Computed values

## InGaAlN$_3$ in Cm, monoclinic
PBEsol results
volume: 12.3 Å³ per atom

## BaScIr6Si4 in P6/mmm
PET-OMAD-S (machine-learned potential) results
volume: 16.3 Å³ per atom

## SnGeSi$_6$ in P$\bar{4}$2m, tetragonal, at 3 GPa
LDA results
volume: 20.8 Å³ per atom

## SnSi$_5$C$_4$Ge$_2$ in P3m1, trigonal
GFN1-xTB (tight binding) results
volume: 15.1 Å³ per atom

## Ga$_6$P$_5$As in P$\bar{4}$m2, tetragonal, -0.5% uniaxial deformation along [100]
PBEsol results
volume: 20.4 Å³ per atom

## Zn$_2$SnGeO$_6$ in R3, rhombohedral, +0.75% equibiaxial strain in (0001)
PBE results
volume: 10.9 Å³ per atom

## Ba2TiSnO6 in Amm2
rigid-ion Morse (force field) results
remark: doubtful
volume: 13.4 Å³ per atom

## ThMn$_2$ in P6$_3$/mmc, hexagonal, FM
PBEsol results
volume: 16.2 Å³ per atom

## VF$_2$ in P4$_2$/mnm, tetragonal
WC results
volume: 12.1 Å³ per atom
experimental value: volume = 12.44 Å³/atom (diffraction)

## InGaAlP$_3$ in Cm, monoclinic, -0.5% uniaxial deformation along [010]
PET-MAD-S 1.6 (machine-learned potential) results
volume: 22.0 Å³ per atom

## antifluorite Mg$_2$Pb
r2SCAN results
volume: 26.5 Å³ per atom
experimental value: volume = 26.38 Å³/atom (293 K, diffraction)

## RuHfSr2O6 in I4/m, tetragonal
PBEsol results
volume: 12.7 Å³ per atom

## Cs2AgYBr6 in Fm-3m
r²SCAN+SOC results
volume: 35.7 Å³ per atom

## TaVS$_5$ in I4mm, tetragonal
PBE results
volume: 31.9 Å³ per atom

## SrTiO$_3$ in R3m, rhombohedral
rigid-ion Morse (force field) results
volume: 12.1 Å³ per atom
experimental value: SrTiO3 (Pm-3m): volume = 11.91 Å³/atom (diffraction)

## Li$_6$CoMnN$_4$ in I222, orthorhombic, -0.75% equibiaxial strain in (001)
PET-OMat-S (machine-learned potential) results
volume: 8.9 Å³ per atom

## Pb$_2$ZrTiO$_6$ in Pmm2, orthorhombic, +0.5% equibiaxial strain in (010)
r2SCAN results
volume: 13.9 Å³ per atom

## ScAl$_2$InO$_6$ in R3, rhombohedral
LDA results
volume: 9.7 Å³ per atom

## zinc-blende InSb
SCAN results
volume: 34.8 Å³ per atom
experimental value: volume = 33.98 Å³/atom (diffraction)

## Ba$_2$ZrTiO$_6$ in P4/mmm, tetragonal
PET-MAD-S 1.6 (machine-learned potential) results
volume: 13.8 Å³ per atom

## YPb$_2$TaO$_6$ in P4/mmm, tetragonal, at 8 GPa
PBE results
volume: 14.3 Å³ per atom

## Ti2Ta2Co5Ni in P4/mmm
PBE results
volume: 13.2 Å³ per atom

## Zn2InAl3O8 in Cm, -1.5% biaxial strain in the (010) plane
PBE results
volume: 10.6 Å³ per atom

## In$_2$GaScN$_4$ in I$\bar{4}$, tetragonal
PBEsol results
volume: 14.1 Å³ per atom

## Ga$_3$Al$_3$As$_2$PSb$_3$ in P31m, trigonal, ordered P31m structure with 67% unlike-atom pairs
PET-OMat-S+D3(BJ) (machine-learned potential) results
volume: 25.2 Å³ per atom

## Co2AgCu2 in C2/m
PBEsol results
volume: 12.1 Å³ per atom

## HgCdTe$_2$ in P$\bar{4}$m2, tetragonal
Stillinger-Weber (force field) results
volume: 33.8 Å³ per atom

## NaAuC$_2$N$_2$ in R$\bar{3}$, rhombohedral, -1% equibiaxial strain in (0001)
PBEsol results
volume: 16.7 Å³ per atom

## SrFe$_2$HfO$_6$ in R32, rhombohedral
MACE-MPA-0 (machine-learned potential) results
volume: 11.8 Å³ per atom

## Ti$_6$AgAu in I4/mmm, tetragonal
r2SCAN results
remark: doubtful
volume: 17.0 Å³ per atom

## W in Im$\bar{3}$m, cubic
PBE results
volume: 16.0 Å³ per atom
experimental value: volume = 15.85 Å³/atom (298 K, diffraction)

## cubic RuSe$_2$
LDA results
volume: 17.6 Å³ per atom
experimental value: volume = 17.41 Å³/atom (diffraction)